{"formula": "ordered Hf₀.₂₅Zr₀.₂₅Ti₀.₅N", "sg": "#47", "case": "Mo_Zr, 1-in-4 replacement", "xc": "MACE-MPA-0 (machine-learned potential)", "substitutional energy [eV]": 2.4}
{"formula": "BiLiBr₄", "sg": "#12", "case": "nanosheet, thickness of 2 layers", "xc": "PBE+D3(BJ)", "conduction band minimum below the vacuum level [eV]": 4.5}
{"formula": "BiSb3Te6", "sg": "Pm", "case": "sheet, 2 layers", "xc": "r2SCAN+rVV10", "theoretical energy gap [eV]": 0.6, "expt.": "bulk BiSb3Te6 (alloy, R-3m): band gap 0.17 eV (FTIR absorption edge)"}
{"formula": "ordered GaSb₀.₇₅As₀.₂₅", "sg": "#215", "xc": "LDA", "mean density of states in a window of roughly ±0.4 eV centred on E_F [states/eV per atom]": 0.039, "Hill shear modulus [GPa]": 34.46, "Hill Young's modulus E_H [GPa]": 86.56, "mixing enthalpy with respect to F4̄3m GaSb and F4̄3m GaAs [meV per atom]": 22.13, "polycrystalline Poisson's ratio ν (Hill average)": 0.256, "empirical-model Hv [GPa]": 5.204}
{"formula": "ordered GaSe₀.₅S₀.₅", "case": "V_Ga× (next to 1 Ga and 3 Se) in a sheet, 36 atoms per supercell", "xc": "LDA", "theoretical largest energy gap near the Fermi level [eV]": 1.236, "theoretical E_gap (HOMO-LUMO) [eV]": 0.000}
{"formula": "NbC", "sg": "#216", "case": "(110) slab, slab thickness = 5.1 Å", "xc": "LDA", "remark": "doubtful: it includes the strain energy of another functional's geometry", "surface formation energy [J/m2]": 2.3, "expt.": "NbC (Fm-3m): mean surface energy 2.35 J/m²"}
{"formula": "Sn₂Co₂Th", "sg": "#129", "case": "(100) slab, slab thickness = 6.6 Å", "xc": "SevenNet-l3i5 (machine-learned potential)", "surface formation energy [J/m2]": 1.1}
{"formula": "Janus PtSSe", "sg": "#156", "case": "nanosheet, 1L nanosheet", "xc": "LDA", "E_f [eV/atom]": -0.4}
{"formula": "cubic NbBaO₃", "case": "V_Ba×, 40 atoms per supercell", "xc": "PBEsol", "mean outward displacement of first-shell atoms from the defect site [Å]": 0.038, "maximum host-atom displacement [Å]": 0.041}
{"formula": "Cd4ZnSe4Te", "sg": "Cm", "case": "neutral Cd vacancy (site 1 of 4), 30-atom cell, from the pure elements", "xc": "PET-OMat-S+D3(BJ) (machine-learned potential)", "formation enthalpy [eV]": 1.7}
{"formula": "IrPdGe", "sg": "P4/nmm", "case": "Ni substituting for Pd, 1 in 8", "xc": "MACE-MPA-0 (machine-learned potential)", "substitutional energy [eV]": 0.6}
{"formula": "SnGe₂SeTe₂", "sg": "#156", "case": "Sb_Se, 1-in-4 replacement", "xc": "PET-OMAD-S (machine-learned potential)", "substitutional energy [eV]": 0.9}
{"formula": "GaS", "sg": "#166", "case": "nanosheet, thickness of 3 layers", "xc": "PBE+D3", "ionisation energy [eV]": 5.5, "expt.": "GaS (P63/mmc): ionisation energy 6.5 eV (ultraviolet photoemission in ultrahigh vacuum)"}
{"formula": "α-Al₂O₃", "sg": "#167", "case": "(101̄1) slab, slab thickness = 4.0 Å", "xc": "HSE06@PBE", "conduction band minimum below the vacuum level [eV]": 3.3, "expt.": "Al2O3 (phase not stated): electron affinity 1 eV"}
{"formula": "PbS₂", "sg": "#140", "case": "(100) slab, slab thickness = 12.1 Å", "xc": "PBE", "theoretical E_g^dir [eV]": 0.825}
{"formula": "Mo₃TiC₂Si₂", "sg": "#156", "xc": "r²SCAN", "mean density of states in a window of roughly ±0.4 eV centred on E_F [states/eV per atom]": 0.511}
{"formula": "Y₂Ca₂CAs₂", "sg": "#187", "xc": "PBE", "mean density of states in a window of roughly ±0.4 eV centred on E_F [states/eV per atom]": 0.167, "Hill shear modulus [GPa]": 23.80, "Hill Young's modulus E_H [GPa]": 62.93, "single-crystal elastic constant C11 [GPa]": 91.11, "single-crystal elastic constant C12 [GPa]": 58.46, "single-crystal elastic constant C13 [GPa]": 29.78}
{"formula": "TiWO5", "sg": "Pmn21", "case": "(100) surface, 9.5 Å film", "xc": "MACE-MPA-0 (machine-learned potential)", "surface formation energy [J/m2]": 0.6}
{"formula": "ZnInGaTe4", "sg": "I-4", "xc": "r²SCAN", "atomic volume [Å^3/atom]": 32}
{"formula": "ordered Na₀.₇₅Li₀.₂₅NbO₃", "sg": "#146", "xc": "PBEsol", "E_f [eV/atom]": -2.6}
{"formula": "Ga6P5As", "sg": "C2", "case": "(100) surface, 5.9 Å film", "xc": "HSE06@PBE", "conduction band minimum below the vacuum level [eV]": 4.7}
{"formula": "hexagonal close-packed Os", "case": "V_Os×, 36 atoms per supercell", "xc": "r²SCAN", "mean density of states in a window of roughly ±0.4 eV centred on E_F [states/eV per atom]": 0.615}
{"formula": "ordered CuIn₀.₅Ga₀.₅O₂", "sg": "#187", "xc": "r²SCAN", "theoretical largest energy gap near the Fermi level [eV]": 0.775, "theoretical E_gap (HOMO-LUMO) [eV]": 0.775}
{"formula": "Mo₃PtTe₂Se₆", "sg": "#6", "xc": "PBE", "remark": "doubtful: it includes the strain energy of another functional's geometry", "mixing enthalpy with respect to Pmm2 PtMo₃Te₈ and Pmm2 PtMo₃Se₈ [meV per atom]": -17.12}
{"formula": "MgGaInO₄", "sg": "#160", "case": "(112̄0) slab, slab thickness = 8.4 Å", "xc": "PET-OMat-S (machine-learned potential)", "surface formation energy [J/m2]": 1.1}
{"formula": "ordered Cd₀.₅Zn₀.₅Se", "sg": "#8", "xc": "HSE06", "theoretical energy gap [eV]": 2.0, "expt.": "Cd0.5Zn0.5Se (alloy, F-43m): band gap 2.1 eV (experimental value quoted from Adachi's 2009 compilation)"}
{"formula": "MoTi", "sg": "#12", "xc": "LDA", "theoretical energy gap [eV]": 0.0}
{"formula": "hexagonal Ti₅Si₃", "case": "V_Ti× (15-fold site), supercell size: 32 atoms, chemical potential limit: Si-rich", "xc": "SevenNet-l3i5 (machine-learned potential)", "formation enthalpy [eV]": 2.0}
{"formula": "SrEuSi3Ge", "sg": "Imm2", "xc": "r²SCAN", "net magnetization [μB/atom]": 1.1}
{"formula": "CdHgBr4", "sg": "C2/m", "xc": "PBEsol+D3(BJ)", "electron effective mass [m_0]": 0.27}
{"formula": "SnSi5C6", "sg": "P3m1", "case": "neutral C-on-Si antisite (site 4 of 5), 48-atom cell, from the pure elements", "xc": "LDA", "remark": "doubtful: it includes the strain energy of another functional's geometry", "formation enthalpy [eV]": 4.6}
{"formula": "AlN", "sg": "#216", "case": "(110) slab, slab thickness = 4.6 Å", "xc": "HSE06@PBE", "ionisation energy [eV]": 6.1, "expt.": "AlN (P63mc): ionisation energy 9.5 eV (air-exposed epitaxial film, unchanged after sputter and anneal, synchrotron ARUPS)"}